DFT results

As4Ba2Ga2Mg [#12] / r2SCAN+rVV10 / mean atomic volume: 25 Å^3/atom
Cs2I3Rb [#164] / r2SCAN+rVV10 / mean atomic volume: 54 Å^3/atom
VFeAu [I4mm] / r²SCAN / mean atomic volume: 15 Å^3/atom
MgZnMn4S8 [C2/m] / r²SCAN / mean atomic volume: 19 Å^3/atom
BiCd2F8K [#47] / r²SCAN / mean atomic volume: 15 Å^3/atom
O11P2Te3 [#14] / r²SCAN / mean atomic volume: 14 Å^3/atom [measured: volume 13.78 Å³/atom (diffraction)]
AlRhO3 [P63/mmc] / r²SCAN / mean atomic volume: 10 Å^3/atom
AsINa6O5 [#216] / r²SCAN / mean atomic volume: 17 Å^3/atom
Ti6InBi [Pm-3] / r²SCAN / mean atomic volume: 19 Å^3/atom
Rb8O3Cl2 [C2/m] / r2SCAN+rVV10 / mean atomic volume: 33 Å^3/atom
Ta2Pd9Zn [P4/mmm] / r²SCAN / mean atomic volume: 15 Å^3/atom
FLuMo2O7 [#13] / r²SCAN / mean atomic volume: 14 Å^3/atom
AcO9P3 [#20] / r²SCAN / mean atomic volume: 15 Å^3/atom
C3H5N13O2 [#15] / r2SCAN+rVV10 / mean atomic volume: 10 Å^3/atom
Sc4Zr5 [I4/mmm] / r²SCAN / mean atomic volume: 24 Å^3/atom
CuF6GaTl [#5] / r2SCAN+U / mean atomic volume: 16 Å^3/atom
I4InRb3 [#65] / r2SCAN+rVV10 / mean atomic volume: 47 Å^3/atom
Na3ScSi2O7 [Pnma] / r²SCAN / mean atomic volume: 13 Å^3/atom [measured: volume 12.60 Å³/atom (diffraction)]
NiPd2Pt2 [#139] / r²SCAN / mean atomic volume: 14 Å^3/atom
ordered AgTe0.5S0.5 [#8] / r2SCAN+rVV10 / mean atomic volume: 23 Å^3/atom
Ge2Pt2U [#129] / r²SCAN / mean atomic volume: 19 Å^3/atom
K8ZnTl10 [P4/nnc] / r²SCAN / mean atomic volume: 39 Å^3/atom [measured: volume 38.84 Å³/atom (296 K, diffraction)]
MgZn12 [#139] / r²SCAN / mean atomic volume: 15 Å^3/atom
CoGaNb [#194] / r²SCAN / mean atomic volume: 14 Å^3/atom